{"formula": "Hf2ZrSi3O12", "sg": "#1", "xc": "PBEsol", "V/N [Å³ per atom]": 17}
{"formula": "zincblende Sn0.5Ge0.5", "case": "-1.5% (110) biaxial strain", "xc": "PBE", "V/N [Å³ per atom]": 29}
{"formula": "Nb2CAs MAX phase", "sg": "P63/mmc", "xc": "PBEsol", "V/N [Å³ per atom]": 14}
{"formula": "WSeTe", "sg": "P63mc", "xc": "SevenNet-0+D3(BJ) (machine-learned potential)", "V/N [Å³ per atom]": 22}
{"formula": "ordered GaP0.5As0.5", "sg": "#6", "case": "+1.2% (010) biaxial strain", "xc": "GFN1-xTB (tight binding)", "V/N [Å³ per atom]": 24}
{"formula": "alpha-cristobalite AlPO4", "xc": "PBE", "V/N [Å³ per atom]": 16, "experiment": "AlPO4 (P3121): volume = 12.86 Å³/atom (diffraction)"}
{"formula": "ZrSi", "sg": "#65", "xc": "LAK", "V/N [Å³ per atom]": 19, "experiment": "ZrSi (Cmcm): volume = 17.49 Å³/atom (diffraction)"}
{"formula": "orthorhombic PdSi", "xc": "AM05", "V/N [Å³ per atom]": 14, "experiment": "volume = 14.51 Å³/atom (diffraction)"}
{"formula": "Sb", "sg": "Pm-3m", "xc": "PBE+D3(BJ)", "V/N [Å³ per atom]": 29, "experiment": "volume = 31.55 Å³/atom (diffraction)"}
{"formula": "chalcopyrite CdSnAs2", "sg": "#122", "xc": "PBEsol", "V/N [Å³ per atom]": 28}
{"formula": "Pb2ZrSnO6", "sg": "#99", "xc": "MACE-MPA-0 (machine-learned potential)", "V/N [Å³ per atom]": 15}
{"formula": "willemite-II Si3N4", "sg": "#220", "case": "pressurized to 2 GPa", "xc": "MS2", "V/N [Å³ per atom]": 9, "experiment": "Si3N4 (P63/m) at ambient pressure: volume = 10.39 Å³/atom (150 K, diffraction)"}
{"formula": "Hf5NbC6", "sg": "#12", "case": "+2% (001) biaxial strain", "xc": "PBE", "V/N [Å³ per atom]": 13}
{"formula": "WCrGe2Si2", "sg": "#38", "case": "-2% (100) biaxial strain", "xc": "LDA", "V/N [Å³ per atom]": 13}
{"formula": "Au4InSb", "sg": "#216", "case": "pressurized to 6 GPa", "xc": "PBEsol", "V/N [Å³ per atom]": 19}
{"formula": "Sr2SbCl", "sg": "#156", "xc": "PBE", "V/N [Å³ per atom]": 41}
{"formula": "ordered Al0.2Sc0.8N", "sg": "#87", "xc": "PET-MAD-S 1.6 (machine-learned potential)", "V/N [Å³ per atom]": 11}
{"formula": "BiSb3Te6", "sg": "#166", "xc": "PET-OMat-S+D3(BJ) (machine-learned potential)", "V/N [Å³ per atom]": 33}
{"formula": "rocksalt VC", "sg": "#225", "xc": "GFN1-xTB (tight binding)", "V/N [Å³ per atom]": 9, "experiment": "volume = 9.14 Å³/atom (diffraction)"}
{"formula": "HfSnO4", "sg": "P-4m2", "xc": "PBEsol", "V/N [Å³ per atom]": 11}
{"formula": "Ni2Cu3Al3", "sg": "#12", "xc": "PET-OMAD-S (machine-learned potential)", "V/N [Å³ per atom]": 12}
{"formula": "Si2N2O", "sg": "#36", "case": "-2.4% (010) biaxial strain", "xc": "PET-OMAD-S+D3(BJ) (machine-learned potential)", "V/N [Å³ per atom]": 11, "experiment": "unstrained Si2N2O (Cmc21): volume = 11.81 Å³/atom (diffraction)"}
{"formula": "KLaTi2O6", "sg": "#38", "xc": "PBE", "V/N [Å³ per atom]": 12}
{"formula": "ScGaO3", "sg": "R3c", "xc": "SevenNet-0 (machine-learned potential)", "V/N [Å³ per atom]": 11}